Si5C2Ge3 (R3m), at p = 4 GPa by r2SCAN -> lowest optical phonon at the zone centre (negative if imaginary) 67.27 cm⁻¹
MoHf2 (Cmcm) by HSE06 -> bulk modulus 127 GPa
LaZrSi3 (P63/mmc) by PET-OMAD-S (machine-learned potential) -> volume 20.3 Å³ per atom
NbZr4TiN6 (P4mm) by r2SCAN -> density of states within about 0.4 eV of the Fermi level 0.366 states/eV per atom
RbCsGeBr4 (I4mm), (110) in-plane biaxial strain of -2% by evGW0@r²SCAN -> computed smallest direct gap 2.328 eV
SiSe2 (P-3m1) by r²SCAN+D4 -> volume 21.7 Å³ per atom; vs expt.: SiSe2 (Ibam): volume = 28.25 Å³/atom (diffraction)
LiNi4Sb (C2/m) by HSE06 -> computed band gap 0.00 eV
CdPbBr2I2 (C2/m) by PET-OMat-S+D3(BJ) (machine-learned potential) -> formation energy -1.01 eV per atom
Al3In2CuSc3 (P-62m) by PBEsol -> formation energy -0.44 eV per atom
ScLuS2F2 (Imma) by SevenNet-0+D3(BJ) (machine-learned potential) -> volume 14.3 Å³ per atom
CdSe (P3_121) by SOGGA (remark: without LO-TO splitting) -> highest zone-center phonon 204 cm⁻¹
Mg6SO3Se2 (P1), (100) in-plane biaxial strain of +3% by r2SCAN (remark: without LO-TO splitting) -> highest zone-center phonon 522 cm⁻¹
KAs4O6Cl (P6/mmm) by PBEsol (remark: without LO-TO splitting) -> highest zone-center phonon 795 cm⁻¹
Zr3N (P6_322) by LDA -> volume 17.4 Å³ per atom
V6RhGa (Pm-3) by vdW-DF3-opt1 -> computed band gap 0.00 eV
ZnCd2Mg2Se5 (Imm2) by CAM-B3LYP+SOC -> computed band gap 4.68 eV
PtRhVTi (Pmmm) by r²SCAN+SOC (remark: doubtful: it includes the strain energy of another functional's geometry) -> energy of mixing from V2RhPt and Ti2RhPt in the P4/mmm structure 27.21 meV/atom
NbFr2OF5 (I4mm) by PBEsol -> bulk modulus 14 GPa
SnCd2SiAs4 (I-42m), ε = +3.6% along [100], all other strain components zero by vdW-DF-cx -> density of states within about 0.2 eV of the Fermi level 0.137 states/eV per atom
γ-nitrogen (N), at p = 3 GPa by CHGNet 0.3.0+D3(BJ) (machine-learned potential) (remark: without LO-TO splitting) -> highest zone-center phonon 2429 cm⁻¹; vs expt.: N2 (Pa-3) at ambient pressure: highest zone-centre phonon = 2328 cm⁻¹ (Raman)
ZrWIr6 (P4/mmm) by r2SCAN -> resistivity from phonons at 300 K (in the basal plane) 9.260 μΩ cm, resistivity from phonons at 300 K (along c) 9.102 μΩ cm, electron-phonon coupling constant λ 0.238, electrons' mean free path at 300 K 17.48 nm
VHfGe2 (Imm2) by r²SCAN+SOC -> volume 17.8 Å³ per atom
TaAs2 (P6_222), at p = 10 GPa by HSE06 -> computed band gap 0.00 eV
Al3In2IrSc3 (P-62m) by PBEsol -> density of states within about 0.2 eV of the Fermi level 0.401 states/eV per atom, shear modulus (Hill average) 58.42 GPa, Young's modulus (Hill average) 145.3 GPa, elastic constant C11 153.1 GPa, elastic constant C12 51.97 GPa, elastic constant C13 68.50 GPa